Calculated properties

compound, symmetry, functional, cell volume per atom [Å3/atom], experiment
Sr2Ag2O3, No. 2, r²SCAN, 18.5, -
SrW5Si3, No. 51, r²SCAN, 17.8, -
SrCuZnF7, No. 14, r²SCAN, 12.2, -
CuCoInO4, No. 2, r²SCAN+U, 11.2, -
Tb2MgS4, Cmc21, r²SCAN, 21.8, -
Cs18CrAs14O4I10, No. 1, r²SCAN+rVV10, 40.0, -
La3CuO4N, No. 12, r²SCAN, 15.2, -
rock-salt RbF, Fm-3m, r²SCAN, 22.4, volume = 22.43 Å³/atom (diffraction)
La2ZnNiS6, P21/c, r²SCAN+rVV10, 20.3, -
B6P, No. 63, r²SCAN, 8.7, -
SrNi5, No. 62, r²SCAN, 15.0, -
CuFeO(OH)2F, No. 2, r²SCAN+U+rVV10, 8.8, -
WS4, No. 4, r²SCAN+rVV10, 22.1, -
Y2NbO5, No. 2, r²SCAN, 16.4, -
YAl3Se6, No. 15, r²SCAN+rVV10, 25.1, -
NaTaWO6, Pnma, r²SCANh, 15.4, -
Si3P4, No. 62, r²SCAN+rVV10, 20.6, -
ScGa3O3, P-4m2, r²SCAN, 13.7, -
ScGaTe2Se, No. 164, r²SCAN+rVV10, 29.2, -
Fe2AlSb, R-3m, r²SCAN+rVV10, 16.9, -
Sc2InN3, No. 12, r²SCAN, 11.8, -
double perovskite LiBa2ReO6, Fm-3m, r²SCAN, 13.4, -
AgFeO(SeO3), No. 14, r²SCAN+U+rVV10, 12.5, -
MgSc2TaS6, Imma, r²SCAN+rVV10, 21.2, -